DFT results

La2InAlO6 in R-3 was studied in HSE06, where its computed band gap equals 5.9 eV.

Within r2SCAN, Hf5Ni8Ir2Pt5 in P4/mmm is found to have a density of 15.90 g/cm³, an energy above competing phases of -12 meV/atom, a cohesive energy of 6.36 eV/atom and a states at Fermi level of 0.31 per eV per atom.

HfWTe in P4/nmm was studied in r2SCAN+rVV10, where its net moment equals 0.0 μB/atom.

Within r2SCAN+rVV10, Y$_2$Hf$_4$O$_5$N$_4$ in C2/m is found to have a density of 9.14 g/cm³, an energy above competing phases of 83 meV/atom and a cohesive energy of 7.51 eV/atom.

Within r2SCAN, UHfN2 in R-3m is found to have a density of 14.11 g/cm³, an energy above competing phases of -43 meV/atom, a cohesive energy of 7.14 eV/atom and a states at Fermi level of 0.33 per eV per atom.

Within r2SCAN, KZn4SbAs2 in R-3m is found to have a net moment of 0.0 μB/atom.

Ba$_2$MnTcO$_6$ in Fm-3m was studied in r2SCAN+U, where its density equals 6.40 g/cm³, its energy above competing phases equals 27 meV/atom and its states at Fermi level equals 0.37 per eV per atom.

Within r2SCAN+rVV10, CsFeCu$_3$As$_2$ in P-3m1 is found to have a volume of 19 Å³/atom.

RbPaS$_3$ in C2/m was studied in r2SCAN, where its volume equals 30 Å³/atom.

FePd$_2$Se$_2$ in Ibam was studied in PBEsol, where its density equals 9.24 g/cm³ and its states at Fermi level equals 0.30 per eV per atom.

Within r2SCAN, SmFe2Co3 in P6/mmm (remark: 4f moments left out) is found to have a largest atomic moment of 2.83 μB, a magnetisation of 1.29 T, a size of the spin polarisation at Fermi level of 44 % and a lead of parallel spins over the best other order of 120 meV per magnetic atom.

Within r2SCAN+rVV10, Na2CrMoN4 in I-4 is found to have a density of 3.71 g/cm³, an energy above competing phases of 74 meV/atom and a cohesive energy of 4.45 eV/atom.

La$_2$TmMg in P4/mmm was studied in PBE, where its shear modulus equals 15 GPa and its Young's modulus equals 39 GPa.

lithium nitridovanadate (Li$_7$VN$_4$) in I-42m was studied in the RPA on the volume (on PBEsol's orbitals), where its volume by the RPA equals 9.18 Å³ per atom. Experimentally, Li7VN4 (P42/nmc) has a volume of 9.29 Å³/atom (diffraction).

Within DD-r2SCANH with spin-orbit coupling, antifluorite sodium selenide is found to have an excess of the least direct gap over the band gap by DD-r2SCANH of 0.00 eV.

Within r2SCAN+rVV10, CsCr$_2$F$_7$ in Cmcm is found to have a shear modulus of 30 GPa and a Young's modulus of 73 GPa.